Calculated properties

We ran WC on a two-dimensional structure of germanium(II) oxide and found that its computed lowest direct bandgap is 2.106 eV.

We ran HSE on NaCuSe (space group #67) (-2% equibiaxial strain in (001)) and found that its computed lowest direct bandgap is 3.171 eV and its median energy of optical transitions is 6.108 eV.

When SnW2O8 (space group #164) is calculated with HSE06+D3(BJ), the computed lowest direct bandgap is 5.734 eV.

We ran SCAN on ordered GeSe0.25Te0.75 (space group #8) (-2.4% equibiaxial strain in (001)) and found that its computed lowest direct bandgap is 0.609 eV.

When Ba4Sn3O10 (space group #139) is calculated with HSE, the computed lowest direct bandgap is 3.388 eV.

In experiments on unstrained PbS0.5Se0.5 (alloy, Fm-3m), the band gap is 0.33 eV (300 K). When Pb2SeS (space group P4/mmm) (+3% shear strain between [001] and [110]) is calculated with HSE, the computed lowest direct bandgap is 0.616 eV, the E(ε) − E(0) is 1.573 meV per atom and the shearing stress is 0.600 GPa.

We ran HSE12 on strontium aluminum niobate (space group #123) (under uniaxial strain of -2% in the [001] direction) and found that its computed lowest direct bandgap is 2.833 eV.

We ran TPSS on ordered Sn0.5Ge0.5O2 (space group #65) (-2.4% equibiaxial strain in (100)) and found that its computed lowest direct bandgap is 1.385 eV.

We ran r²SCAN+D3(BJ) on SnTeS4 (space group #2) (+0.5% equibiaxial strain in (100)) and found that its computed lowest direct bandgap is 1.094 eV.

We ran HSE on PbTiP2O8 (space group #12) and found that its computed lowest direct bandgap is 4.285 eV.

We ran DD-RSH-CAM on Sn3SiO8 (space group I-42m) (on the lattice of Zr3SiO8) and found that its computed lowest direct bandgap is 4.183 eV.

When C8H4Cr2O8P2 (space group #64) is calculated with r²SCAN0, the computed lowest direct bandgap is 4.086 eV.

When LuCuO3 (space group #57) (+0.75% [010]/[001] shear strain) is calculated with GGA-PBEsol, the computed lowest direct bandgap is 0.957 eV.

In the lab, CuGaS2 (I-42d) shows a band gap of 2.48 eV (chalcopyrite, polycrystal, 300 K, direct, photoacoustic spectroscopy). When chalcopyrite copper gallium disulfide is calculated with rSCAN, the computed lowest direct bandgap is 1.245 eV.

When Ar (Fm-3m) is measured, the band gap is 14.2 eV (fcc). When fcc argon is calculated with HSE06+D3, the computed lowest direct bandgap is 10.19 eV.

When ScNbF8 (space group #38) is calculated with evGW0@r²SCAN, the computed lowest direct bandgap is 8.823 eV and the median energy of optical transitions is 14.63 eV.